Ta2W2CN (P2/m) by PBEsol => atomic volume 12.8 Å³ per atom
GeC (germanium carbide), two-dimensional crystal, two layers, turned 180°, C over Ge by LDA => VBM depth below vacuum 4.79 eV
FeI2 (iron diiodide), two-dimensional crystal, two layers, parallel, I over I by LDA => magnetization M 1.33 μB/atom
In2TeSe, two-dimensional crystal by HSE06 => calculated smallest valence-to-conduction band gap at the same k-point 1.915 eV
Ti4CoNiCu2 (P4mm), 1 + 1 superlattice by PBE => ρ_calc 6.467 g/cc, average nearest-neighbor distance ⟨d_NN⟩ 2.556 angstrom, lattice constant a 3.081 angstrom, lattice constant c 11.79 angstrom, mean separation ⟨d⟩ between cobalt and its 14 closest neighbors 2.759 angstrom, mean separation ⟨d⟩ between nickel and its 14 closest neighbors 2.764 angstrom
FeCoB2 (Amm2) by PBEsol => lattice constant a 3.001 angstrom, lattice constant b 2.813 angstrom, lattice constant c 7.242 angstrom, ρ_calc 7.411 g/cc, average nearest-neighbor distance ⟨d_NN⟩ 1.958 angstrom, mean separation ⟨d⟩ between cobalt and its 7 closest neighbors 2.097 angstrom
Hf2SO (P-6m2) by r2SCAN => enthalpy of formation -1.98 eV per atom
HfNbCN (R3m), 4 + 4 superlattice by r2SCAN => ρ_calc 10.74 g/cc, average nearest-neighbor distance ⟨d_NN⟩ 2.232 angstrom, lattice constant a 3.198 angstrom, lattice constant c 62.27 angstrom, mean separation ⟨d⟩ between hafnium and its 6 closest neighbors 2.268 angstrom, mean separation ⟨d⟩ between niobium and its 6 closest neighbors 2.246 angstrom
SrFeO2 (P4/mmm) by PBE => density of states within about 0.4 eV of the Fermi energy 0.472 states/eV per atom, spin polarization ratio near the Fermi energy -60.50 %, largest atomic spin magnetic moment 2.664 Bohr magnetons [observed: ordered moment = 3.6 μB (for Fe, at 10 K, by neutron diffraction, on a powder)]
PbSe (lead monoselenide), two-dimensional crystal, two layers, parallel, Pb over a hollow by LDA => adhesion energy between the two layers 0.313 J/m^2
PbSnSeS (P4/mmm) by PBEsol => atomic volume 26.1 Å³ per atom
Zn4Se2TeS (Pm), 1 + 1 superlattice by optB88-vdW => directionally averaged hole effective mass (harmonic mean) 0.252 m0
RuRhNi2 (P3m1) by PBEsol => magnetization M 0.07 μB/atom
W4GeSi7 (Imm2) by r2SCAN => calculated band gap E_g 0.00 eV
Ti4Al2CN (P-3m1), 1 + 1 superlattice by PBE => ρ_calc 4.138 g/cc, average nearest-neighbor distance ⟨d_NN⟩ 2.285 angstrom, lattice constant a 3.034 angstrom, lattice constant c 13.67 angstrom, mean separation ⟨d⟩ between nitrogen and its 6 closest neighbors 2.092 angstrom, mean separation ⟨d⟩ between carbon and its 6 closest neighbors 2.100 angstrom [observed: Ti2AlC0.5N0.5 (alloy, 211 MAX phase, P63/mmc): density = 4.2 g/cm³]
In2AlGaO6 (R3) by PBEsol (remark: doubtful: it includes the strain energy of another functional's geometry) => enthalpy of formation -2.07 eV per atom
PbBi2Te4, two-dimensional crystal, two layers, parallel, Te over a deeper Te by r²SCAN+rVV10 => VBM depth below vacuum 5.19 eV
CdTiCSe (Pmm2) by PET-MAD-S 1.6 (machine-learned potential) => atomic volume 19.8 Å³ per atom
Na2Zn3Te4 (P-43m) by LDA => enthalpy of formation -0.40 eV per atom
InPN2, two-dimensional crystal, two layers, turned 180°, N over N by PBE+D3 (remark: doubtful) => work function φ 4.16 eV
MoTe2 (molybdenum(IV) telluride), two-dimensional crystal by rev-vdW-DF2 => electron affinity 3.96 eV
HfVO4 (P-421m), 2 + 2 superlattice by PBEsol => density of states within about 0.4 eV of the Fermi energy 0.351 states/eV per atom, spin polarization ratio near the Fermi energy 96.08 %, largest atomic spin magnetic moment 1.001 Bohr magnetons
PbMgSe2 (P63mc) by PBEsol => enthalpy of formation -0.72 eV per atom
AgLi2Bi (Fm-3m) by r²SCAN+D3(BJ) (remark: doubtful: the cell's symmetry or starting geometry may have kept it from a lower structure) => atomic volume 18.1 Å³ per atom [observed: AgLi2Bi (F-43m): volume = 19.10 Å³/atom (diffraction)]
ZrCl (zirconium(I) chloride), two-dimensional crystal, two layers, parallel, Cl over Cl by PBE+D3(BJ) => work function φ 3.84 eV
Hg2Zn2TeSSe2 (R3m), 1 + 1 superlattice by PBE+D3(BJ) => atomic volume 26.3 Å³ per atom
MnP-type PdSi (Pnma) by WC => density of states within about 0.4 eV of the Fermi energy 0.263 states/eV per atom
PdCoGeSi (Pm) by PBEsol => enthalpy of formation -0.45 eV per atom
Mg3Zn3SSe5 (Cm), 2 + 2 superlattice by r2SCAN => enthalpy of formation -1.17 eV per atom
HfTiV2C2N2 (P4/mmm), 2 + 2 superlattice by PBEsol => density of states within about 0.4 eV of the Fermi energy 0.584 states/eV per atom
SiSe2 (silicon(IV) selenide) (Ibam) by optB88-vdW => atomic volume 28.8 Å³ per atom [observed: volume = 28.25 Å³/atom (diffraction)]
La2MnCoGe2 (P-4m2) by BLYP (remark: doubtful) => magnetization M 0.24 μB/atom